DFT results

Q: What does PET-OMAD-S (machine-learned potential) give for Pb₂Sn₂S₃Se (#160)?
A: The volume is 25.3 Å³/atom.

Q: What does PET-OMAD-S (machine-learned potential) give for SrCd₂PbTeSe₃ (#6)?
A: The volume is 30.9 Å³/atom.

Q: What does BEEF-vdW give for Ba₂ZrPdO₆ (#225)?
A: The volume is 14.2 Å³/atom.

Q: What does hybrid DFT (HSE06) give for LaGeN₂F (#63)?
A: The volume is 15.8 Å³/atom.

Q: What does DFT (r2SCAN) give for ordered Mg₀.₆Zn₀.₄O (#166)?
A: The volume is 9.5 Å³/atom.

Q: What does WC give for Ag₃As (#221)?
A: The volume is 29.6 Å³/atom.

Q: What does HISS give for In₄AlP₂Sb₃ (#160)?
A: The volume is 29.4 Å³/atom.

Q: What does r2SCAN+SOC give for HfZrGe₂O₈ (#8) (at 20 gigapascals)?
A: The volume is 11.2 Å³/atom.

Task: estimate the GAM result for Cu2HgSiS4 (I-42m).
Answer: volume 20.6 Å³/atom

Task: estimate the DFT (LDA) result for SrPt2Zn3 (P6/mmm).
Answer: volume 17.3 Å³/atom

Q: What does PET-OMAD-S (machine-learned potential) give for CdSiN₂ (#122) (biaxially strained by -0.75% in the (001) plane)?
A: The volume is 11.7 Å³/atom.

Task: estimate the PET-OMat-S (machine-learned potential) result for spinel ZnGa2O4 (Fd-3m) (-1% uniaxial strain along [111]).
Answer: volume 10.8 Å³/atom

Task: estimate the rev-vdW-DF2 result for VSn₂S₃Se₃ (#146) (biaxially strained by +2.4% in the (0001) plane).
Answer: volume 24.0 Å³/atom

Q: What does DFT (r2SCAN) give for Fe₂AlSi (#123)?
A: The volume is 10.8 Å³/atom.

In the lab, unstrained CaGeO3 (Pnma) shows a volume of 10.32 Å³/atom (diffraction).
Q: What does DFT (r2SCAN) give for CaGeO₃ perovskite (#62) (biaxially strained by -0.75% in the (100) plane)?
A: The volume is 10.3 Å³/atom.

Experiment gives CdAg (Pm-3m) a volume of 18.46 Å³/atom (diffraction).
Task: estimate the r2SCAN+D3(BJ)-ATM+SOC result for CdAg (R-3m).
Answer: volume 18.5 Å³/atom

Task: estimate the hybrid DFT (HSE06) result for Pt₅Zn (#12).
Answer: volume 14.9 Å³/atom

Task: estimate the r2SCAN+rVV10 result for TiMo5 (Cmmm).
Answer: volume 15.5 Å³/atom

Q: What does Stillinger-Weber (force field) give for Zn₂CdHgS₃Se (#6)?
A: The volume is 23.1 Å³/atom.

Task: estimate the LC-ωPBE result for SrMgSSe (R3m).
Answer: volume 23.3 Å³/atom

Q: What does DFT (LDA) give for Mg₃Zr₂Ru (#123)?
A: The volume is 19.8 Å³/atom.

Q: What does DFT (PBEsol) give for NaHSe (C2)?
A: The volume is 24.7 Å³/atom.

Q: What does PET-OMAD-S (machine-learned potential) give for AlB₂N₃ (#186)?
A: The volume is 7.4 Å³/atom.

Task: estimate the GFN1-xTB (tight binding) result for GeSi₅ (#119) (-3% [110] uniaxial strain).
Answer: volume 22.1 Å³/atom

Task: estimate the hybrid DFT (HSE06) result for V₂In (#139) (+1.5% [001] uniaxial strain).
Answer: volume 15.8 Å³/atom

Q: What does DFT (LDA) give for PbCdSn₂Sb₄ (#82) (biaxially strained by +1.6% in the (001) plane)?
A: The volume is 35.9 Å³/atom.

Task: estimate the DFT (r2SCAN) result for TaRh₂B₄ (#71) (+1.5% [001] uniaxial strain).
Answer: volume 9.5 Å³/atom

Task: estimate the DFT (r2SCAN) result for ordered GaP₀.₇₅As₀.₂₅ (#160).
Answer: volume 20.9 Å³/atom

Experimentally, YS (Fm-3m) has a volume of 20.65 Å³/atom (diffraction).
Task: estimate the DFT (PBEsol) result for rock salt YS.
Answer: volume 20.3 Å³/atom

Q: What does SOGGA give for CrC (#225) (biaxially strained by -1.6% in the (110) plane)?
A: The volume is 8.0 Å³/atom.

Task: estimate the DFT (PBEsol) result for Sr₆AlFeO₂ (#225) (-0.5% [111] uniaxial strain).
Answer: volume 26.1 Å³/atom

Q: What does PET-OMAD-S+D3(BJ) (machine-learned potential) give for In₂AlGaSe₆ (#1)?
A: The volume is 25.0 Å³/atom.